* Cu2WO4 (C2/c): DFT (r2SCAN) average volume per atom 12.2 Å³ per atom; vs observed: Cu2WO4 (P1): volume 12.58 Å³/atom (diffraction)
* Au11Cu5Pd4 (C2/m): DFT (r2SCAN) mass density 15.47 g cm⁻³, energy relative to competing phases 32 meV per atom, cohesive energy 3.72 eV/atom, density of states at the Fermi level 0.35 per eV per atom